Crystal, Space group, Case, Method, Result, measured
α-PbO2-type stannic oxide, Pbcn, -, GGA-PBE, electron effective mass 0.16 m_e, SnO2 (P42/mnm): electron mass 0.3 m_e (density-of-states)
hexagonal Al2LaP, P6_222, -, GGA-PBE, density of states within about 0.4 eV of the Fermi level 0.586 states/eV per atom, -
Ruddlesden–Popper Li2Nb2O7Sr, Cmcm, uniaxially strained by -0.5% along [010], PET-MAD-S 1.6 (machine-learned potential), volume 11.7 Å³/atom, unstrained Li2Nb2O7Sr (Cmcm): volume 11.74 Å³/atom (diffraction)
silver monofluoride, -, free-standing 2D crystal, r2SCAN meta-GGA, ionization potential 5.69 eV, -
GaSe, P63/mmc, +3% biaxial strain in the (11-20) plane, DFT-LDA, "density of states within about 0.2 eV of the Fermi level 0.285 states/eV per atom; energy relative to the unstrained cell 15.98 meV/atom; mean in-plane stress, positive in tension 4.443 GPa", -
monoclinic GeS2Se2Si, C2, uniaxially strained by +0.5% along [001], DFT-LDA, electron effective mass 0.49 m_e, -
orthorhombic PdPtZn2, Pmmm, -2% (001) biaxial strain, GGA-PBEsol, "density of states at the Fermi level 0.198 states/eV per atom; mean Fermi velocity 11.10 10⁵ m/s; energy relative to the unstrained cell 11.01 meV/atom; mean in-plane stress, positive in tension -6.247 GPa", -
In4YSc3N8, P3m1, -, PET-OMat-S (machine-learned potential), formation energy -0.82 eV/atom, -